Simulation summary

* ordered Sc0.5In0.5N (Cm, monoclinic), -0.75% [010] uniaxial strain: PET-MAD-S 1.6+D3(BJ) (machine-learned potential) cell volume per atom 11.7 Å³/atom
* Si (I-43m), at 0.5 GPa: PET-OMAD-S (machine-learned potential) cell volume per atom 21.9 Å³/atom [observed: Si (Fd-3m) at ambient pressure: volume 20.02 Å³/atom (300 K, diffraction)]
* caesium silver indium chloride double perovskite: PBE cell volume per atom 30.2 Å³/atom [observed: volume 28.68 Å³/atom (213 K, diffraction)]
* ordered Sn0.25Si0.25Ge0.5 (P3m1, trigonal), -1.5% [1-100] uniaxial strain: PBE cell volume per atom 25.6 Å³/atom
* TiSiC2 (P3m1): PBE cell volume per atom 12.0 Å³/atom
* TiBaTe3 (P6_3/mmc, hexagonal), +2% equibiaxial strain in (0001): PBE cell volume per atom 33.3 Å³/atom
* Li2GaAlO4 (C2221), -1% biaxial strain in the (001) plane: PBE cell volume per atom 11.0 Å³/atom
* L10 iron palladium, pressure: 2.5 GPa: PBE cell volume per atom 13.7 Å³/atom
* Ga3NPSb (P3m1, trigonal): LAK cell volume per atom 20.8 Å³/atom
* InGa2AlO6 (R3), -1% biaxial strain in the (0001) plane: PBE cell volume per atom 10.3 Å³/atom
* InBP2 (R3m): PBEsol cell volume per atom 17.9 Å³/atom
* Cu10HfSr (P6/mmm, hexagonal), -0.75% equibiaxial strain in (10-10): SevenNet-l3i5 (machine-learned potential) cell volume per atom 14.7 Å³/atom
* MoTaS2Se2 (P-6m2, hexagonal): PBE+D3(BJ) cell volume per atom 19.2 Å³/atom
* PdPt3GeSi3 (Pm, monoclinic): PBEsol cell volume per atom 15.1 Å³/atom
* VLaO2S (P4/mmm, tetragonal): PBE cell volume per atom 15.0 Å³/atom
* ordered Ta0.5Nb0.5Co3 (P-6m2, hexagonal): PET-OMat-S (machine-learned potential) cell volume per atom 12.0 Å³/atom